We ran PBEsol+DMFT at 600 K with a fixed double counting, paramagnetic on Nb3Fe8Zn [P3m1, no. 156] (double counting: fixed, bands: pbesol, kelvin: 600) and found that its paramagnetic DMFT band gap is 0.0 eV, its m*/m_DFT from DMFT is 2.02, its γ_DMFT per f.u. is 108.8 mJ/(mol K²), its largest dynamically screened local magnetic moment along a single axis in the paramagnetic phase (DMFT) is 0.92 μB and its max. local √⟨m_z²⟩ (DMFT) is 2.01 μB. When HfO [P-62m, no. 189] is calculated with r2SCAN, the net magnetization is 0.00 μ_B/atom. When a (21-30)-oriented surface of Co15Ni2Pd [P-31m, no. 162] is calculated with r2SCAN, the γ_surf is 2.51 J/m2. We ran r2SCAN+U on V3O4 [I41md] and found that its E(lowest non-altermagnetic order) − E(lowest altermagnetic order) is 1.3 meV per magnetic atom. We ran PET-MAD, in a cluster expansion on structures that the potential relaxed and DFT didn't on Y3ScO6 [R-3] (pair: Sc Y) and found that its order–disorder transition temperature from an MLIP-based cluster expansion is 2750 K, its cluster-expansion antisite content at 1000 K based on a machine-learning force field is 6.0 % and its cluster-expansion ordering energy based on a machine-learned interatomic potential is 58 meV per atom. When a (010)-oriented surface of BiMn3O6 [P-1, no. 2] is calculated with r2SCAN, the ionisation energy is 4.63 eV. We ran r2SCAN+U on WBO4 [I41/a, no. 88] and found that its mean atomic volume is 7.9 A^3/atom. When CoTeO4 [I41md, no. 109] is calculated with r2SCAN+U, the formation energy from the elements is -1.22 eV atom⁻¹. We ran r2SCAN on AgNbO4 [Immm] and found that its net magnetization is 0.00 μ_B/atom. When CaIr3 [P3m1, no. 156] is calculated with r2SCAN, the formation energy from the elements is -0.24 eV atom⁻¹. When YTa3N6 [R3] is calculated with r2SCAN, the formation energy from the elements is -1.38 eV atom⁻¹. In the lab, FeCN2 (P63/mmc) shows a volume of 10.87 Å³/atom (293 K, diffraction). We ran r2SCAN+rVV10 on FeCN2 [P63/mmc, no. 194] and found that its mean atomic volume is 10.1 A^3/atom.